DFT results

KHgSnNb3S6 (space group P63); r2SCAN+rVV10; cell volume per atom 20.9 Å^3/atom
CaTbTl2 (space group P4/mmm); BEEF-vdW; cell volume per atom 29.2 Å^3/atom
LiZr2TaN4 (space group P4/mmm); r2SCAN; cell volume per atom 10.9 Å^3/atom
RaGe3 (space group P63/mmc); r2SCAN+rVV10; cell volume per atom 27.1 Å^3/atom
Be (space group P63/mmc); r2SCAN+rVV10; cell volume per atom 7.9 Å^3/atom
BaCaSiO4 (space group Pnma); r2SCAN; cell volume per atom 14.7 Å^3/atom; vs measured: BaCaSiO4 (P63mc): volume 13.17 Å³/atom (diffraction)
RaTiN2 (space group Cmce); r2SCAN+rVV10; cell volume per atom 18.5 Å^3/atom
Cu13O7 (space group C2/m); r2SCAN+U+rVV10; cell volume per atom 13.0 Å^3/atom